Calculated properties

In₂Te₃ (indium(III) telluride) (No. 36)
functional: BEEF-vdW
volume: 37 Å³/atom
observed: In2Te3 (F-43m): volume 35.18 Å³/atom (diffraction)